compound; space group; system; theory; remark; result; experiment
Ni4TeS3; Pm; -; r2SCAN+rVV10; -; frequency of the lowest Γ-point optical mode (negative values denote imaginary frequencies) 73.09 cm^-1; -
Ni2 Pt1 Si3; P4/mmm, tetragonal; -; PBEsol; without LO-TO splitting; top zone-centre optical mode 343 cm^-1; -
Ag1 Lu1 Se3 Sr1; Cmcm, orthorhombic; -; PBEsol; -; computed Eg^dir 1.504 eV; -
Mn1 S1 Te1; F-43m, cubic; -; HISS; -; "longitudinal acoustic velocity (polycrystalline average) 4.746 km s⁻¹; speed of sound (shear waves, polycrystal) 2.772 km s⁻¹; Debye temperature from elastic constants 347.0 K"; -
cubic SrF2; -; -; PBEsol; -; average volume per atom 16.0 Å3/atom; volume = 16.26 Å³/atom (diffraction)
NaCl-type InP; -; biaxially strained by -0.5% in the (110) plane; HSE06; -; computed band gap 0.00 eV; unstrained InP (phase not stated): band gap = 1.34 eV (ion-implanted)
ordered Ga0.5Al0.5As; Cm, monoclinic; -; PBEsol; doubtful; "average ε∞ 11.19; orientationally averaged refractive index in the long-wavelength limit 3.345"; -
Ag2CdGeS4; I-42m; -; PET-MAD-S 1.6+D3(BJ) (machine-learned potential); -; average volume per atom 22.6 Å3/atom; -
Bi2 Ge3 S6; R3m, rhombohedral; -; rVV10; -; frequency of the lowest Γ-point optical mode (negative values denote imaginary frequencies) 28.62 cm^-1; -
Cu1 Mg4 Rh1; P4/mmm, tetragonal; -; HSE06; -; ΔHf -0.31 eV per atom; -
Ag1 Cr1 Ni2; P4/mmm, tetragonal; at 10 gigapascals; MACE-MPA-0 (machine-learned potential); -; frequency of the lowest Γ-point optical mode (negative values denote imaginary frequencies) 104.2 cm^-1; -
Ge3 Sn1 V4 Zr4; I4mm, tetragonal; -; PET-MAD-S 1.6 (machine-learned potential); -; "polycrystalline shear modulus in the Voigt-Reuss-Hill approximation 46.38 GPa; VRH-averaged elastic modulus E 124.5 GPa; Γ-point frequency of the computational cell's topmost phonon branch 289.3 cm^-1; enthalpy of mixing ΔH_mix from the P4/nmm end members ZrVSn and ZrVGe 20.26 meV per atom; polycrystalline Poisson's ratio ν (Hill average) 0.342; longitudinal acoustic velocity (polycrystalline average) 5.227 km s⁻¹"; -
Al4 As2 In1 P3; Imm2, orthorhombic; -; r2SCAN; -; ΔHf -0.62 eV per atom; -
Ba2 F6 Mg1; I4/mmm, tetragonal; +1.5% biaxial strain in (001), no Poisson relaxation; PET-MAD-S 1.6+D3(BJ) (machine-learned potential); -; "strain energy 3.466 meV per atom; mean in-plane normal stress in the tension-positive convention 2.429 GPa"; -
C3 Ti1 Zr5; R3, rhombohedral; fixed TiTa5C3 cell; r2SCAN+SOC; -; near-Fermi-level density of states (DOS, window half-width ≈ 0.2 eV) 0.646 states/eV per atom; -
Ge1 In2 Se4 Sn1; P2/m, monoclinic; -; PBEsol; -; frequency of the lowest Γ-point optical mode (negative values denote imaginary frequencies) 49.02 cm^-1; -
Cd2 Hg2 S3 Se1; C2, monoclinic; -; WC; doubtful: it includes the strain energy of another functional's geometry; enthalpy of mixing ΔH_mix from the I-42d end members CdHgSe2 and CdHgS2 2.813 meV per atom; -
27R-SiC; -; uniaxial strain ε = +1% along [0001]; r2SCAN; without LO-TO splitting; top zone-centre optical mode 946 cm^-1; unstrained SiC (3-layer polytype, F-43m): highest zone-centre phonon = 795 cm⁻¹ (Raman)
Zr2Pt2GaSb; I-42d; at 2 GPa; HSE06; without LO-TO splitting; top zone-centre optical mode 245 cm^-1; -
Y2TeSeF2; C2/m; -; EV93; -; hole eff. mass (directional harmonic avg.) 0.389 m_e; -
Ga1 O8 V2 Y1; I-4, tetragonal; -; SevenNet-0 (machine-learned potential); -; frequency of the lowest Γ-point optical mode (negative values denote imaginary frequencies) -79.31 cm^-1; -
Hf1 Sn1 Zr1; P4/nmm, tetragonal; -; r2SCAN; without LO-TO splitting; top zone-centre optical mode 195 cm^-1; -
Al3 Cu1 Fe2; P4/mmm, tetragonal; -; PBEsol; -; average volume per atom 11.9 Å3/atom; -
ordered Ga0.5Al0.5Bi; R3m, rhombohedral; -; WC; -; near-Fermi-level density of states (DOS, window half-width ≈ 0.2 eV) 0.048 states/eV per atom; -